DFT results

formula & symmetry & theory & volume per atom [Å3/atom] & observed \\
\hline
1T-tantalum ditelluride & P-3m1, no. 164 & rev-vdW-DF2 & 26.8 & TaTe2 (C2/m): volume = 26.32 Å³/atom (diffraction) \\